DFT results

We ran DD-RSH-CAM on Nb replacing Si (site 2 of 4) in silica (SiO₂) in P1, no. 1 (5% Nb doping) (remark: doubtful: differences from other cells or methods may come from unequal k-meshes, smearings or other settings) and found that its largest single-site spin moment (m_max) is 0.505 μB.

We ran r²SCAN+rVV10 on NaMoF₆(001) in Fm3̄m, no. 225 (4.2 Å thin film) and found that its largest single-site spin moment (m_max) is 0.591 μB.

When a neutral O interstitial in MnSb₄Se₇ in C2/m, no. 12 (36-site supercell) is calculated with DFT (PBEsol) (remark: not the ground state), the largest single-site spin moment (m_max) is 3.945 μB.

When CaV₂O₅ in P2₁/m, no. 11 is calculated with vdW-DF-cx, the largest single-site spin moment (m_max) is 0.894 μB.

When Pt replacing Ag in AgP₃O₈ in C2/m, no. 12 (site fraction 1/4) is calculated with DFT (PBEsol) (remark: doubtful: two programs disagree under PBEsol), the largest single-site spin moment (m_max) is 0.509 μB.

We ran hybrid DFT (HSE06) on Ni₃Fe(0001) in P6₃/mmc, no. 194 (6.0 Å thin film) and found that its largest single-site spin moment (m_max) is 3.451 μB.

When a neutral vacancy on the H sublattice (site 3 of 3) in LiH₃NI in P2₁, no. 4 (24-site supercell) is calculated with DFT (LDA) (remark: doubtful: differences from other cells or methods may come from unequal k-meshes, smearings or other settings), the largest single-site spin moment (m_max) is 0.736 μB.

We ran DFT (PBEsol) on Ta₂VO₆ in P4₂/mnm, no. 136 (remark: not the ground state; doubtful: the moment doesn't fit the electron count, so bands are partly filled on this k-mesh) and found that its largest single-site spin moment (m_max) is 1.951 μB.

When Sb substituting for Se (site 2 of 4) in AgBSe2 in P1 (1 in 16) is calculated with hybrid DFT (HSE06) (remark: doubtful: differences from other cells or methods may come from unequal k-meshes, smearings or other settings), the largest single-site spin moment (m_max) is 0.457 μB.

When α-NiMoO4 in C2/m is calculated with optB88-vdW, the largest single-site spin moment (m_max) is 1.524 μB. Experiment gives it an ordered moment of 1.62 μB (for Ni, 1.5 K, neutron powder diffraction).

We ran DFT (r2SCAN) on the (111) surface of Rb2ReI6 in Fm-3m (19.4 Å film) (remark: not the ground state) and found that its largest single-site spin moment (m_max) is 2.336 μB.

We ran DSH on Ba replacing Rb (10-fold site) in Rb₅CoTeO₂ in P4/mmm, no. 123 (site fraction 1/20) and found that its largest single-site spin moment (m_max) is 2.365 μB.

We ran hybrid DFT (HSE06) on Rb2CrCl4 in I4/mmm and found that its largest single-site spin moment (m_max) is 3.638 μB. Measurements on Rb2CrCl4 (I4/mmm) find an ordered moment of 3.8 μB (K2NiF4 type, for Cr, 4.3 K, neutron scattering).

When Sr₂CuF₈ in C2/m, no. 12 is calculated with DFT (PBEsol), the largest single-site spin moment (m_max) is 0.498 μB and the median energy of optical transitions is 1.783 eV.

We ran hybrid DFT (HSE06) on a (112̄0)-oriented surface of potassium hexafluoroiridate(V) (KIrF₆) in R3̄m, no. 166 (15.2 Å thin film) and found that its largest single-site spin moment (m_max) is 1.111 μB.

We ran hybrid DFT (HSE06) on Ba2Ag2CoO2Se2 in I4/mmm and found that its largest single-site spin moment (m_max) is 2.696 μB. As measured, it has an ordered moment of 3.97 μB (for Co, 5 K, powder neutron diffraction).

When H replacing O (3-fold site) in M-type yttrium tantalate (site fraction 1/16) is calculated with rev-vdW-DF2 (remark: doubtful: differences from other cells or methods may come from unequal k-meshes, smearings or other settings), the largest single-site spin moment (m_max) is 0.565 μB.

We ran DFT (r2SCAN) on KUF₆(112̄0) in R3̄, no. 148 (3.8 Å thin film) and found that its largest single-site spin moment (m_max) is 0.870 μB.

When Pb replacing Bi in BiNiF₆ in R3̄, no. 148 (site fraction 1/4) is calculated with DFT (r2SCAN), the largest single-site spin moment (m_max) is 1.245 μB.

When L21 TaCo₂Ga(110) (6.2 Å thin film) is calculated with DFT (r2SCAN) (remark: doubtful), the largest single-site spin moment (m_max) is 0.990 μB.

When MgCoO₃(0001) in R3̄, no. 148 (4.5 Å thin film) is calculated with r²SCAN+rVV10, the largest single-site spin moment (m_max) is 0.747 μB.

When Mg₂MnSe₃(100) in Imm2, no. 44 (6.3 Å thin film) is calculated with DFT (r2SCAN) (remark: not the ground state), the largest single-site spin moment (m_max) is 4.422 μB.

When mcbirneyite (copper(II) orthovanadate) is calculated with r²SCAN+D3(BJ)-ATM, the largest single-site spin moment (m_max) is 0.687 μB.

We ran r²SCAN+rVV10 on Cs₂LiMnO₄ in Cmc2₁, no. 36 and found that its largest single-site spin moment (m_max) is 1.531 μB.